Calculated properties

W2Mo2S7Se (space group Pm, No. 6), -1% [010] uniaxial strain | PET-OMAD-S+D3(BJ) (machine-learned potential) | strain energy: 1.271 meV per atom | uniaxial normal stress (compression negative): -2.382 GPa
RuCoNiAl (space group F-43m) | DFT-PBE | V/N: 12.3 Å3/atom
WTaS4 (space group P-3m1) | rVV10 | elastic stiffness coefficient c44: 9.53 GPa
TaVS2Se2 (space group P3m1), on the lattice of TaReS2Se2 | PBE+D3(BJ) | mean density of states in a window of roughly ±0.2 eV centred on EF: 0.604 states/eV per atom | DOS spin polarization near EF: -20.39 % | maximum site-projected spin moment: 0.807 Bohr magnetons
Sc4InN5 (space group R-3m, No. 166), ε_biax = -1.5% in the (0001) plane | PET-OMAD-S (machine-learned potential) | strain energy: 7.253 meV per atom | average in-plane stress (tensile positive): -6.904 GPa
KLaZr2O6 (space group Pmm2, No. 25) | DFT-PBEsol | mass density: 5.407 g/cc | avg. NN distance rNN: 2.177 Å | length of lattice vector a: 4.091 Å | cell length b: 8.295 Å | lattice parameter c: 4.131 Å | mean bond length between the Zr site and its 6 nearest neighbours: 2.078 Å
GeSi4C4Sn (space group P3m1), at 4 GPa | GFN1-xTB (tight binding) | mean density of states in a window of roughly ±0.2 eV centred on EF: 0.332 states/eV per atom
Co2AgAu (space group P-6m2), +1.5% uniaxial strain along [1-100] | DFT-r2SCAN | mean density of states in a window of roughly ±0.2 eV centred on EF: 0.639 states/eV per atom | DOS spin polarization near EF: -56.62 % | maximum site-projected spin moment: 2.049 Bohr magnetons
Re2SSe3, 2D form | DFT-r2SCAN | avg. NN distance rNN: 2.445 Å | vertical distance between the top and bottom atoms: 3.504 Å | length of lattice vector a: 3.129 Å | cell length b: 5.890 Å | mean bond length between the Re site and its 6 nearest neighbours: 2.505 Å
TiSi3C4 (space group P3m1, No. 156) | vdW-DF2 | reciprocal of the direction-averaged inverse hole effective mass: 0.756 m₀
antiperovskite Mn3GaC | DFT-PBEsol | formation enthalpy: -0.19 eV atom⁻¹
famatinite-type Cu3AsSe4, +2% biaxial strain parallel to (001), zero out-of-plane strain | RPBE | calculated energy band gap: 0.00 eV; vs experiment: unstrained Cu3AsSe4 (I-42m): band gap = 0.88 eV (298 K)
Ag3Sb (space group Pmm2, No. 25) | SevenNet-l3i5 (machine-learned potential) | V/N: 20.3 Å3/atom; vs experiment: volume = 18.93 Å³/atom (diffraction)
TaWC2 (space group R-3m, No. 166), +1.6% [1-100] uniaxial strain | SCAN | mean density of states in a window of roughly ±0.2 eV centred on EF: 0.363 states/eV per atom | average electron speed at the Fermi level: 7.507 10⁵ m/s
bcc silver | DFT-PBEsol | mass density: 10.68 g/cc | avg. NN distance rNN: 2.793 Å | length of lattice vector a: 3.225 Å | mean bond length between the Ag site and its 8 nearest neighbours: 2.793 Å; vs experiment: Ag (Fm-3m): density = 10.4 g/cm³ (298 K)
AuO2 (space group Fm-3m) | MACE-MPA-0 (machine-learned potential) | G_VRH: 59.92 GPa | E_Hill: 164.5 GPa | structural energy difference relative to the Fd-3m form: 154.9 meV per atom | VRH Poisson's ratio: 0.372 | aggregate compressional wave velocity VP: 4.984 km s⁻¹ | aggregate shear-wave velocity VS: 2.249 km s⁻¹
InSbSeTe2, sheet | DFT-r2SCAN (remark: doubtful) | ionization potential (IP): 5.63 eV
P-gold(I) bromide, ε_biax = -1.2% in the (001) plane | PBE+D3(BJ) | out-of-plane strain normal to (001): 1.550 %
hcp aluminum (space group P6_3/mmc, No. 194) | DFT-PBEsol | mean density of states in a window of roughly ±0.2 eV centred on EF: 0.409 states/eV per atom | average electron speed at the Fermi level: 15.08 10⁵ m/s | G_VRH: 22.19 GPa | E_Hill: 60.87 GPa | elastic stiffness coefficient c11: 122.4 GPa | elastic stiffness coefficient c12: 61.83 GPa; vs experiment: Al (A1 (fcc), Fm-3m): shear modulus = 27.2 GPa (polycrystal); Al (fcc, Fm-3m): Young's modulus = 70 GPa
TaNb3N4 (space group Pmm2, No. 25), ε_biax = +1.5% in the (001) plane | DFT-PBEsol | strain energy: 10.90 meV per atom | average in-plane stress (tensile positive): 10.75 GPa
TiHfSi4 (space group F222) | MACE-MPA-0 (machine-learned potential) | bulk modulus B: 154 GPa
orthorhombic dinickel germanide, ε_biax = -1.5% in the (001) plane | DFT-PBE | mean density of states in a window of roughly ±0.4 eV centred on EF: 0.497 states/eV per atom | strain energy: 4.103 meV per atom | average in-plane stress (tensile positive): -3.430 GPa
Au2PCl (space group R3m, No. 160) | DFT-PBEsol | length of lattice vector a: 3.637 Å | lattice parameter c: 22.86 Å | mass density: 8.757 g/cc | avg. NN distance rNN: 2.342 Å
Cd2BiCl (space group R3m, No. 160) | PET-OMat-S (machine-learned potential) | formation enthalpy: -0.32 eV atom⁻¹